Calculated properties

| compound | symmetry | system | method | remark | result | experiment |
|---|---|---|---|---|---|---|
| YVN2 | #166 | - | DFT-PBEsol | - | elastic-constant Debye temperature TD 727.6 K | - |
| PCl3 | P63 | - | PBEsol+D3(BJ) | - | lowest ω_opt(Γ) (< 0 if imaginary) 57.43 cm^-1 | - |
| Sn2Hg2SeTe3 | R3m | - | r2SCAN+rVV10 | - | density of states within about 0.2 eV of the Fermi energy 0.371 states/eV per atom | - |
| Cu2CdSnSSe3 | #8 | [010] axis strained uniaxially by +3% | r2SCAN+rVV10 | - | strain energy per atom 4.349 meV per atom; uniaxial stress (tension positive) 1.987 GPa | - |
| KAgCaSeS | #2 | - | SOGGA | - | formation energy from the elements -1.06 eV atom⁻¹ | - |
| zinc blende SiGe | - | at 6 GPa | AM05 | - | calculated band gap 0.42 eV | Si0.5Ge0.5 (alloy, amorphous): optical gap 1.43 eV (film, hydrogenated a-Si,Ge:H, about 50 at.% Ge, magnetron sputtered, Tauc plot) |
| wurtzite MgSe | - | - | HSE06+BSE | - | index of refraction n at a wavelength of 589 nm accounting for electron-hole attraction 2.438 | MgSe (phase not stated): refractive index 2.42 (at 589 nm) |
| Ag2Al2SeS3 | #5 | - | DFT-HSE06 | - | calculated band gap 2.90 eV | - |
| TaNb2HfC4 | #156 | - | DFT-r2SCAN | - | cell volume per atom 13.6 Å3/atom | - |
| CdMg3ZnS2Te3 | Cm | - | WC | doubtful | orientationally averaged effective hole mass (harmonic average) 0.596 m_0 | - |
| MgZn4S3Te2 | #8 | - | DFT-r2SCAN | - | formation energy from the elements -0.90 eV atom⁻¹ | - |
| chalcopyrite AgAlSe2 | #122 | [100] axis strained uniaxially by +1% | DFT-r2SCAN | - | cell volume per atom 24.7 Å3/atom | unstrained AgAlSe2 (I-42d): volume 23.83 Å³/atom (diffraction) |
| Mo2GeSi3 | #123 | - | DFT (LDA) | - | density of states within about 0.4 eV of the Fermi energy 0.152 states/eV per atom | - |
| BaAgZn2 | #160 | - | DFT-HSE06 | - | formation energy from the elements -0.20 eV atom⁻¹ | - |
| NaSr2Nb3O10 | #123 | - | DFT-PBEsol | doubtful: the cell is unstable against strain in DFT | C11 284.5 GPa; C12 31.43 GPa; C13 49.25 GPa; C33 128.8 GPa; C44 -601.6 GPa | - |
| RbMgSbI6 | P312 | at 8 GPa | PET-OMAD-S (machine-learned potential) | - | lowest ω_opt(Γ) (< 0 if imaginary) -49.70 cm^-1 | - |